Calculated properties

When unstrained GaSe (epsilon (2H) layered polytype, P-6m2) is measured, the highest zone-centre phonon is 307.1 cm⁻¹ (294 K, Raman scattering). At the r2SCAN+D3(BJ) level, delta-gallium monoselenide (+2% uniaxial strain along [1-100]) (remark: without LO-TO splitting) shows a maximum zone-center phonon frequency (no LO-TO splitting) of 307 1/cm.
At the rev-vdW-DF2 level, intermetallic TaMoRu₃Rh₃ (P6̄m2, No. 187) shows an electronic density of states near the Fermi level (within about 0.2 eV) of 0.883 states/eV per atom.